First-principles data

orthorhombic TiZrO4 (Pnc2) was studied in GGA-PBE, where its cell parameter a equals 5.068 Å, its b-axis lattice constant equals 4.824 Å and its length of lattice vector c equals 5.720 Å.
rhombohedral GeC (R-3m) was studied in GGA-PBE, where its cell parameter a equals 3.261 Å, its length of lattice vector c equals 16.55 Å, its mass per unit volume equals 5.533 g/cm3, its average nearest-neighbor distance ⟨d_NN⟩ equals 1.793 Å and its average bond length from Ge to its 3 closest atoms equals 2.020 Å.
orthorhombic MgNaF3 (Cmcm) was studied in GGA-PBEsol, where its cell parameter a equals 3.002 Å, its b-axis lattice constant equals 10.05 Å and its length of lattice vector c equals 7.362 Å.
monoclinic C (C2/m) was studied in rev-vdW-DF2, where its cell parameter a equals 4.270 Å, its b-axis lattice constant equals 2.465 Å and its length of lattice vector c equals 6.995 Å.
Within PBE+D3(BJ), rhombohedral BiSbSTe2 (R3m) is found to have a cell parameter a of 4.197 Å, a length of lattice vector c of 28.82 Å, a mass per unit volume of 7.003 g/cm3, an average nearest-neighbor distance ⟨d_NN⟩ of 2.927 Å and a mean interlayer distance of 9.606 Å.
In incorporated on the Mo sublattice in cubic MoOSe (P213) (x_In = 25%) was studied in GGA-PBEsol, where its cell parameter a equals 5.703 Å, its average bond length at the dopant site (3 nearest neighbors) equals 2.429 Å and its change in cell volume per atom equals 7.691 %.
Within GGA-PBE, Br incorporated on the S sublattice (next to 3 Ga and 1 Li) in rhombohedral GaLiS2 (R3m) (x_Br = 12.5%) is found to have a cell parameter a of 3.995 Å, a length of lattice vector c of 19.25 Å, an average bond length at the dopant site (4 nearest neighbors) of 2.751 Å and a change in cell volume per atom of 7.972 %.
Within GGA-PBE, Se substituting for Sb (next to 3 Al and 1 Ga) in Ga3AlAsSb3 (P3m1) (16.7% Se) is found to have a cell parameter a of 4.329 Å, a length of lattice vector c of 13.79 Å, an average bond length at the dopant site (4 nearest neighbors) of 2.581 Å and a change in cell volume per atom of -1.746 %.
Within GGA-PBEsol, orthorhombic NbTaP2 (Imm2) is found to have a cell parameter a of 3.307 Å, a b-axis lattice constant of 3.321 Å, a length of lattice vector c of 11.29 Å, a mass per unit volume of 8.992 g/cm3, an average nearest-neighbor distance ⟨d_NN⟩ of 2.513 Å and a minimum atomic pair distance r_min of 2.513 Å.
Within rev-vdW-DF2, Cl incorporated on the Se sublattice (site 1 of 4) in trigonal Bi3TeSe2 (P3m1) (x_Cl = 25%) is found to have a cell parameter a of 4.405 Å, a length of lattice vector c of 22.77 Å, an average bond length at the dopant site (3 nearest neighbors) of 2.968 Å and a change in cell volume per atom of 1.381 %.
monoclinic GeSi2 (Pm) was studied in GGA-PBE, where its cell parameter a equals 6.811 Å, its b-axis lattice constant equals 3.938 Å and its length of lattice vector c equals 9.637 Å.
Within GGA-PBE, monoclinic Sb4Se3Te3 (C2/m) is found to have a cell parameter a of 21.15 Å, a b-axis lattice constant of 4.200 Å, a length of lattice vector c of 7.234 Å, a mass per unit volume of 5.747 g/cm3, an average nearest-neighbor distance ⟨d_NN⟩ of 2.899 Å and a lattice parameter β (conventional cell) of 95.43 degrees.
Ga substituting for Ge in Pt2Pd2GeSi3 (Pm) (1 in 4) was studied in GGA-PBEsol, where its cell parameter a equals 5.592 Å, its b-axis lattice constant equals 3.562 Å, its length of lattice vector c equals 6.028 Å, its average bond length at the dopant site (8 nearest neighbors) equals 2.638 Å and its change in cell volume per atom equals -0.265 %.
Within GGA-PBEsol, Cu incorporated on the Ag sublattice in rhombohedral AlAg (R-3m) (1 out of 16) is found to have a cell parameter a of 2.909 Å, a length of lattice vector c of 13.11 Å, an average bond length at the dopant site (12 nearest neighbors) of 2.786 Å and a change in cell volume per atom of -1.037 %.
Hg substituting for Ga (next to 1 As and 3 P) in Ga4P2AsSb (P3m1) (25% Hg) was studied in GGA-PBE, where its cell parameter a equals 4.071 Å, its length of lattice vector c equals 13.83 Å, its average bond length at the dopant site (4 nearest neighbors) equals 2.571 Å and its change in cell volume per atom equals 4.607 %.
Within GGA-PBEsol, cubic ZnNi4Zr (F-43m) is found to have a cell parameter a of 6.681 Å. Experiment gives ZnNi4Zr (F-43m) a = 6.792 Å (powder, X-ray diffraction).
Within r²SCAN, WGeSi (I4mm) is found to have a cell parameter a of 3.268 Å, a length of lattice vector c of 7.993 Å, a mass per unit volume of 11.07 g/cm3, an average nearest-neighbor distance ⟨d_NN⟩ of 2.620 Å and a minimum atomic pair distance r_min of 2.612 Å.
Ni substituting for Co in V3Co (Pm-3n) (1 in 8) was studied in GGA-PBEsol, where its cell parameter a equals 4.590 Å, its average bond length at the dopant site (12 nearest neighbors) equals 2.578 Å and its change in cell volume per atom equals 0.225 %.
Within GGA-PBE, CrN (I4/mmm) is found to have a cell parameter a of 2.931 Å and a length of lattice vector c of 4.117 Å.
Sb incorporated on the Ge sublattice in monoclinic Zn2Mg2SiGeS8 (C2/m) (1 out of 4) was studied in r²SCAN, where its cell parameter a equals 12.60 Å, its b-axis lattice constant equals 7.259 Å, its length of lattice vector c equals 7.262 Å, its average bond length at the dopant site (6 nearest neighbors) equals 2.607 Å and its change in cell volume per atom equals 1.137 %.
Within DFT-LDA, As incorporated on the Se sublattice in cubic PdSe2 (Pa-3) (x_As = 12.5%) is found to have a cell parameter a of 6.093 Å, an average bond length at the dopant site (4 nearest neighbors) of 2.489 Å and a change in cell volume per atom of -0.474 %.
GaAlN2 (P3m1) was studied in r²SCAN, where its cell parameter a equals 3.135 Å and its length of lattice vector c equals 15.37 Å.
orthorhombic AlGa2NAs2 (Imm2) was studied in GGA-PBE, where its cell parameter a equals 3.736 Å, its b-axis lattice constant equals 3.829 Å and its length of lattice vector c equals 15.70 Å.
rhombohedral Si2CGe (R3m) was studied in GGA-PBE, where its cell parameter a equals 3.457 Å and its length of lattice vector c equals 17.87 Å.
Within GGA-PBEsol, triclinic Al7Co (P-1) is found to have a cell parameter a of 2.831 Å, a b-axis lattice constant of 4.695 Å and a length of lattice vector c of 9.083 Å.
Fe7Co4Ni3 (P4/mmm) was studied in GGA-PBEsol, where its cell parameter a equals 2.854 Å and its length of lattice vector c equals 18.89 Å.
K incorporated on the Ba sublattice in monoclinic Ti2SrBaO6 (Cm) (1 out of 4) was studied in GGA-PBEsol, where its cell parameter a equals 5.564 Å, its b-axis lattice constant equals 5.559 Å, its length of lattice vector c equals 7.851 Å, its average bond length at the dopant site (12 nearest neighbors) equals 2.830 Å and its change in cell volume per atom equals -0.730 %.
Within GGA-PBEsol, Ag incorporated on the Mg sublattice (site 2 of 2) in trigonal ZnMgO2 (P3m1) (1 out of 8) is found to have a cell parameter a of 3.263 Å, a length of lattice vector c of 10.48 Å, an average bond length at the dopant site (4 nearest neighbors) of 2.181 Å and a change in cell volume per atom of 1.773 %.
Within GGA-PBE, Hf incorporated on the Zr sublattice in rhombohedral Zr2CN (R-3m) (x_Hf = 12.5%) is found to have a cell parameter a of 3.287 Å, a length of lattice vector c of 16.11 Å, an average bond length at the dopant site (6 nearest neighbors) of 2.308 Å and a change in cell volume per atom of -0.491 %.
triclinic CuAl (P-1) was studied in GGA-PBEsol, where its cell parameter a equals 4.058 Å, its b-axis lattice constant equals 6.313 Å and its length of lattice vector c equals 6.328 Å.
orthorhombic CrOBr (Pmmn) was studied in rev-vdW-DF2, where its cell parameter a equals 3.286 Å, its b-axis lattice constant equals 3.852 Å and its length of lattice vector c equals 8.237 Å. Experiment gives CrOBr (Pmmn) a = 3.232, b = 3.863, c = 8.36 Å (diffraction, on the paper's own axes).
N incorporated on the C sublattice (site 2 of 3) in rhombohedral Ta3Hf2C5 (R-3m) (x_N = 6.67%) was studied in GGA-PBEsol, where its cell parameter a equals 3.179 Å, its length of lattice vector c equals 38.97 Å, its average bond length at the dopant site (6 nearest neighbors) equals 2.288 Å and its change in cell volume per atom equals -0.258 %.